NiFe [P-6m2, hexagonal], -1.6% axial strain in the [1-100] direction by EAM (force field) => volume per atom 10.6 A^3/atom; vs measured: unstrained NiFe (P4/mmm): volume 11.49 Å³/atom (diffraction)